At the HSEsol level, Pt16ZrBi intermetallic (C2/m, No. 12) shows a DOS within ~0.4 eV of EF of 0.679 states/eV per atom.

According to vdW-DF, AlB2N3 (C2/m, No. 12) (at 0.5 GPa) has an average volume per atom of 10.8 Å³ per atom.

At the HSE06 level, BeCaO2 (I-42d) (+1.5% biaxial strain in the (001) plane, other dimensions held) shows a computed E_gap of 6.40 eV.

As measured, S (Fddd) at ambient pressure has a volume of 25.52 Å³/atom (diffraction). According to HSE06+D3, S (C2/c, No. 15) (at 2 GPa) has an average volume per atom of 23.4 Å³ per atom.

At the PBEsol level, Pd5NiGe4 (Pm) shows a DOS within ~0.2 eV of EF of 0.210 states/eV per atom.

According to PBEsol+DMFT, In2Rh intermetallic (I4/mcm, No. 140) has a maximum long-time d-shell magnetic moment in the paramagnetic phase of 0.053 μ_B, a largest unscreened (instantaneous) d-shell local moment of 1.144 μ_B and a mass enhancement m*/m of 1.057.

At the GW (G0W0 from r2SCAN) level, the scandium indium oxide ScInO3 (Pmn2_1, No. 31) shows a computed smallest direct gap of 3.979 eV.

According to r2SCAN, famatinite-type In3GaAs4 (I-42m) (+3% uniaxial strain along [001]) has an average volume per atom of 27.2 Å³ per atom.